SnGe2N4 [Imma]
functional: DFT (PBEsol)
remark: doubtful
static relative permittivity: 17.5

Ga2S3 [Imm2], external pressure of 2 GPa
functional: DFT-LDA
static relative permittivity: 10.2
measured: Ga2S3 (γ, F-43m) at ambient pressure: static permittivity 7.5 (298 K, infrared reflectivity)

2H-ZnS, -0.5% uniaxial strain parallel to [0001]
functional: DFT (PBE)
static relative permittivity: 9.2
measured: unstrained ZnS (ZnS type): static permittivity 8.3

Al4PAs3 [Pmm2]
functional: DFT (PBEsol)
remark: doubtful
static relative permittivity: 11.3

CaI2 [Pnnm], -0.8% uniaxial strain parallel to [010]
functional: DFT (PBEsol)
static relative permittivity: 7.8

3C-SiC, -1.2% uniaxial strain parallel to [001]
functional: DFT (PBEsol)
static relative permittivity: 10.4
measured: unstrained SiC (F-43m): static permittivity 9.72

C [Fd-3m], -1.5% uniaxial strain parallel to [110]
functional: DFT (PBEsol)
static relative permittivity: 5.9
measured: unstrained C (cubic, Fd-3m): static permittivity 5.7

BeCdZn6S8 [P-42m]
functional: DFT (PBE)
static relative permittivity: 9.4